NaBaCoF₆ (Cc)
functional: PBE+U
cell volume per atom: 17 Å³/atom

KYTi₂O₆ (Amm2)
functional: SevenNet-0 (machine-learned potential)
cell volume per atom: 12 Å³/atom

HVO₂ (Cmcm)
functional: PBEsol
cell volume per atom: 8 Å³/atom

8H-carborundum, uniaxial strain ε = +0.75% along [11-20]
functional: GFN1-xTB (tight binding)
cell volume per atom: 11 Å³/atom
observed: unstrained SiC (8-layer polytype, P63mc): volume 10.34 Å³/atom (diffraction)

BiTiO₃ (R-3c)
functional: MACE-MPA-0 (machine-learned potential)
cell volume per atom: 13 Å³/atom

MgSc₂Ga₂ (P4/mbm), +0.5% biaxial strain parallel to (001)
functional: PBEsol
cell volume per atom: 19 Å³/atom
observed: unstrained MgSc2Ga2 (P4/mbm): volume 20.07 Å³/atom (293 K, diffraction)

LaInSb (I4₁md), at p = 0.5 GPa
functional: r2SCAN
cell volume per atom: 31 Å³/atom

Si3As4 (Fd-3m)
functional: MS2
cell volume per atom: 19 Å³/atom

SrCdOTe (Cmcm)
functional: SevenNet-l3i5 (machine-learned potential)
cell volume per atom: 25 Å³/atom

Ge₅Si₁₁ (Pm), +2% biaxial strain parallel to (010)
functional: r2SCAN
cell volume per atom: 22 Å³/atom

HfZr₂O₆ (C2), uniaxial strain ε = +1.2% along [100]
functional: PBE
cell volume per atom: 25 Å³/atom

NbWMo₂S₈ (Pmm2), uniaxial strain ε = -3% along [010]
functional: rev-vdW-DF2
cell volume per atom: 18 Å³/atom

Zr₂SiGe (Pmn2₁)
functional: PET-MAD-S 1.6 (machine-learned potential)
cell volume per atom: 18 Å³/atom

BST 50/50 (BaSrTi₂O₆) (Fm-3m)
functional: PET-OMat-S+D3(BJ) (machine-learned potential)
cell volume per atom: 12 Å³/atom

TaFe₆Si₆ (P6/mmm)
functional: PBE
remark: not the ground state
cell volume per atom: 12 Å³/atom

rutile germanium(IV) oxide (P4₂/mnm), at p = 4 GPa
functional: WC
cell volume per atom: 10 Å³/atom
observed: GeO2 (P42/mnm) at ambient pressure: volume 9.23 Å³/atom (diffraction)

CsTiICl₂ (P4/mmm), uniaxial strain ε = -1.5% along [100]
functional: PBEsol
cell volume per atom: 29 Å³/atom

tungsten silicide (WSi₂) (P6/mmm)
functional: r2SCAN
cell volume per atom: 14 Å³/atom
observed: WSi2 (I4/mmm): volume 13.48 Å³/atom (diffraction)

Y2Mn2O7 (Fd-3m), +2% biaxial strain in the (110) plane
functional: SevenNet-0 (machine-learned potential)
cell volume per atom: 12 Å³/atom
observed: unstrained Y2Mn2O7 (Fd-3m): volume 11.03 Å³/atom (diffraction)

CdHgSeTe (Pmm2)
functional: SevenNet-0 (machine-learned potential)
cell volume per atom: 34 Å³/atom

Ta3Nb2C5 (R-3m), +1% biaxial strain in the (0001) plane
functional: r2SCAN
cell volume per atom: 11 Å³/atom

Sn₄Ge₉Si₃ (P3m1), uniaxial strain ε = +3% along [0001]
functional: PW91
cell volume per atom: 27 Å³/atom

Tb3Co6Sn5 (Immm)
functional: PBE
cell volume per atom: 19 Å³/atom

WMoO₆ (Pmm2), -1% biaxial strain parallel to (010)
functional: PBEsol
cell volume per atom: 14 Å³/atom